Crystal & Symmetry & System & Theory & Remark & Result & observed \\
\hline
Fe$_{2}$YbGe$_{2}$(100) slab & I4/mmm & 5.8 Å film & PBEsol & - & surface energy 1.77 J/m² & - \\
Al$_{4}$CuIrRu$_{2}$ & P4/mmm & neutral iridium-on-ruthenium antisite (site 1 of 2), 32-atom cell, from the pure elements & PBEsol & - & formation energy -0.73 eV & - \\
Pt$_{3}$NaO$_{4}$ & Pm$\bar{3}$n & palladium substitutional on platinum, 1 in 12 & r2SCAN+rVV10 & - & substitution energy -0.04 eV & - \\
Zn$_{2}$ScLa & P4/mmm & - & PBEsol & - & lowest optical phonon at the zone centre (negative if imaginary) 91.23 cm⁻¹ & - \\
Ni$_{3}$Mn$_{2}$Ge & R$\bar{3}$m & - & PBEsol & - & density of states within about 0.4 eV of the Fermi level 0.687 states/eV per atom; spin polarisation near the Fermi level -20.78 %; largest spin moment on one atom 3.586 μB & - \\
ordered SrMg$_{0.5}$Zn$_{0.5}$ & R3m & copper substitutional on magnesium, 1 in 7 & HSE06 & - & substitution energy -0.19 eV & - \\
FeTaGe(010) slab & Pnma & 3.8 Å film & PBEsol & - & density of states within about 0.2 eV of the Fermi level 0.808 states/eV per atom; spin polarisation near the Fermi level -48.89 %; largest spin moment on one atom 1.144 μB & - \\
vacancy-ordered double perovskite ZrRb$_{2}$Cl$_{6}$ & - & - & LDA & - & volume 25.7 Å³ per atom & volume = 29.29 Å³/atom (diffraction) \\
In$_{2}$K$_{3}$Br$_{5}$(110) slab & I4/mmm & 13.0 Å film & PBEsol & - & electron affinity 2.29 eV & - \\
In$_{2}$FeTi$_{6}$ & P$\bar{6}$2m & neutral iron-on-indium antisite, 27-atom cell, from the pure elements & LDA & doubtful: it includes the strain energy of another functional's geometry & formation energy 1.05 eV & - \\
AlMn & Pm$\bar{3}$m & platinum substitutional on aluminum, 1 in 16 & LDA & - & density of states within about 0.4 eV of the Fermi level 1.236 states/eV per atom; spin polarisation near the Fermi level -55.26 %; net spin moment of the cell 33.02 μB; largest spin moment on one atom 2.082 μB & - \\
PdMoTi$_{2}$(110) slab & Fm$\bar{3}$m & 6.6 Å film & EV93 & - & work function 3.92 eV & - \\
ThNa$_{2}$P$_{2}$ & P$\bar{3}$m1 & - & HSE06 & - & calculated smallest direct gap 2.255 eV & - \\
Ag3PSe4 & Pmn21 & - & r²SCAN & - & formation energy -0.16 eV per atom & - \\
RuYSi(100) slab & P4/nmm & 14.6 Å film & HISS & - & calculated band gap 0.00 eV & - \\
FeCl4 & Cmmm & neutral Fe interstitial, 30-atom cell & rVV10 & doubtful: the moment doesn't fit the electron count, so bands are partly filled on this k-mesh & net spin moment of the cell 1.004 μB; largest spin moment on one atom 1.674 μB & - \\
Al$_{8}$NbHf$_{3}$ & R3m & neutral niobium-on-aluminum antisite (site 2 of 4), 48-atom cell, from the pure elements & SG4 & doubtful: it includes the strain energy of another functional's geometry & formation energy 0.51 eV & - \\
MoTe2 & P21/m & - & r2SCAN+D3(BJ) & - & volume 25.7 Å³ per atom & MoTe2 (P63/mmc): volume = 24.96 Å³/atom (diffraction) \\
ZnSnSe$_{2}$ & Pmmn & neutral interstitial hydrogen atom, 32-atom cell, from the pure elements & HSE06 & doubtful: it includes the strain energy of another functional's geometry & formation energy 1.93 eV & - \\
GaLa$_{5}$Se$_{4}$(100) slab & I4/m & 14.4 Å film & HISS & doubtful: it includes the strain energy of another functional's geometry & surface energy 0.89 J/m² & - \\
Sr2AuP & R3m & - & evGW0@r2SCAN & - & calculated band gap 1.12 eV & - \\
CuPt$_{3}$(10$\bar{1}$0) slab & R$\bar{3}$m & 4.7 Å film & PBEsol & - & calculated band gap 0.00 eV & - \\
Cu2CoSnSe4 & I-42m & Zn substituting for Cu, 1 in 8 & HSE06 & doubtful & net spin moment of the cell 0.000 μB; largest spin moment on one atom 2.496 μB & - \\
CuTiHf(001) slab & P4/nmm & 10.6 Å film & HSEsol & - & density of states within about 0.2 eV of the Fermi level 0.924 states/eV per atom & - \\